Calculated properties

compound & symmetry & system & method & remark & result & lab value \\
\hline
Cu3 Ir3 Ta2 & #115 & at a pressure of 15 GPa & DFT (PBEsol) & - & lattice constant a 3.709 Å; lattice constant c 7.691 Å; density 17.72 g/cm³; mean distance to the nearest neighbour 2.616 Å; mean distance from the Ta site to its 12 nearest neighbours 2.655 Å & - \\
Hf1 S1 Se1 & #12 & under +3.6% shear between [010] and [100] & PBE+D3(BJ) & - & mean electron effective mass 0.41 electron masses & - \\
NaCaAsO4 & Pnma & +1.5% biaxial strain in the (001) plane & DFT (PBE) & - & lattice constant a 11.78 Å; lattice constant b 6.828 Å; lattice constant c 5.245 Å; density 3.180 g/cm³; mean distance to the nearest neighbour 1.908 Å; shortest distance from O to its first shell of neighbours 1.702 Å & NaCaAsO4 (Pnma): a = 11.486, b = 6.662, c = 5.241 Å (173 K, diffraction, on the paper's own axes) \\
Mn1 Se2 Zn1 & #8 & - & HSE06 hybrid DFT & - & largest spin moment on one atom 4.398 μB & - \\
Ge5 Sn1 V4 & #44 & - & vdW-DF-cx & - & density of states within about 0.2 eV of the Fermi level 0.754 states/eV per atom & - \\
Bi1 Sb1 Te3 & - & two-dimensional structure, biaxially strained in plane by +1% & DFT (PBEsol) & - & electron affinity 4.54 eV & - \\
wurtzite BAs & #186 & - & LAK & without LO-TO splitting & highest zone-center phonon frequency 708 cm⁻¹ & BAs (zinc blende, F-43m): highest zone-centre phonon = 698 cm⁻¹ (single crystal, 294 K, Raman spectroscopy) \\
Ga2 Se1 Te1 & #164 & - & DFT-LDA & - & calculated band gap 0.27 eV & GaTe0.5Se0.5 (alloy, monoclinic, C2/m): band gap = 1.8 eV (nanostructure, photoluminescence) \\
N6 Nb2 Ti3 W1 & #65 & - & revTPSS & - & density of states within about 0.4 eV of the Fermi level 0.478 states/eV per atom & - \\
F4 In1 Na1 & #166 & - & revPBE & doubtful: it includes the strain energy of another functional's geometry & formation energy -2.46 eV per atom & - \\
Al1 B1 N1 P1 & #8 & +1% [001] uniaxial strain & r2SCAN meta-GGA & - & lattice constant a 12.19 Å; lattice constant b 3.144 Å; lattice constant c 5.125 Å; density 2.846 g/cm³; mean distance to the nearest neighbour 1.798 Å; shortest distance from B to its first shell of neighbours 1.584 Å & - \\
Al2 Ga2 Ni7 & #187 & - & PET-OMat-S (machine-learned potential) & without LO-TO splitting & highest zone-center phonon frequency 377 cm⁻¹ & - \\
cubic RbGeI3 & - & - & LDA (VWN) & - & calculated band gap 0.59 eV & - \\
MnTiO3 & R3c & at 2 GPa & TPSS & - & calculated smallest direct gap 1.491 eV & - \\
Al3 Ni2 Y1 & #191 & biaxial ε∥ = -3%, (11-20) plane & DFT (PBE) & doubtful: the average over energy may be far from the value at the Fermi level itself, and can even change the other way & density of states within about 0.4 eV of the Fermi level 0.480 states/eV per atom & - \\
rock-salt InSb & - & - & PET-OMAD-S (machine-learned potential) & - & volume 27.4 Å³ per atom & InSb (F-43m): volume = 33.85 Å³/atom (diffraction) \\
Ca1 Cd1 Cr4 O8 & #59 & - & r2SCAN meta-GGA & - & net magnetic moment 0.00 μB per atom & - \\
Bi1 La1 Pt1 & #216 & in the LuPtBi lattice & HSE06 hybrid DFT & - & calculated band gap 1.02 eV & - \\
HfTiO4 & Pmmn & at 8 GPa & DFT-LDA & - & calculated smallest direct gap 2.231 eV & - \\
Cu1 Mn1 Pd2 & #225 & - & PBE+D2 & doubtful & mean Fermi velocity 6.411 10⁵ m/s & - \\
Ge5 Si9 & #160 & -4.5% biaxial strain parallel to (0001), zero out-of-plane strain & DFT (PBEsol) & - & calculated band gap 0.00 eV & - \\
C1 Mg2 Na2 S1 & #25 & - & PET-OMAD-S (machine-learned potential) & - & lowest optical phonon at the zone centre (negative if imaginary) -107.2 cm⁻¹ & - \\
Cd1 La1 Ni1 Si1 & #65 & - & r2SCAN meta-GGA & - & volume 20.5 Å³ per atom & - \\
Li1 P1 Se2 & #8 & - & r2SCAN meta-GGA & - & lowest optical phonon at the zone centre (negative if imaginary) 70.68 cm⁻¹ & - \\
Li2FeO3 & C2/m & -2% biaxial strain in the (001) plane & DFT (PBEsol) & - & lattice constant a 4.766 Å; lattice constant b 8.247 Å; lattice constant c 4.983 Å; density 4.216 g/cm³; mean distance to the nearest neighbour 1.912 Å; shortest distance from Li to its first shell of neighbours 1.973 Å & - \\
F3 In1 & #221 & - & DFT (PBE) & - & volume 18.4 Å³ per atom & F3 In1 (R-3c): volume = 15.19 Å³/atom (diffraction) \\
Al1 In1 O3 & #161 & - & DFT-LDA & - & volume 10.0 Å³ per atom & - \\
zinc-blende InAs & #216 & -2.4% biaxial strain parallel to (001), zero out-of-plane strain & PET-OMAD-S+D3(BJ) (machine-learned potential) & without LO-TO splitting & highest zone-center phonon frequency 235 cm⁻¹ & unstrained InAs (zincblende, F-43m): highest zone-centre phonon = 217.4 cm⁻¹ (300 K, polarized micro-Raman) \\
Al2 N1 P1 & #187 & - & rev-vdW-DF2 & - & volume 20.3 Å³ per atom & - \\
Al1 Ga1 O3 & #161 & - & DFT-LDA & - & lowest optical phonon at the zone centre (negative if imaginary) 199.2 cm⁻¹; mean electronic relative permittivity 3.725; long-wavelength refractive index (mean over directions) 1.930; birefringence (extraordinary less ordinary index) -0.029 & - \\
C3 Si1 & #115 & biaxial ε∥ = +2%, (001) plane & DFT (PBEsol) & - & energy relative to the unstrained cell 11.34 meV/atom; mean in-plane stress, positive in tension 11.51 GPa & - \\
Fe1 Mn6 N2 Pt1 & #123 & - & PET-OMat-S (machine-learned potential) & without LO-TO splitting & highest zone-center phonon frequency 625 cm⁻¹ & - \\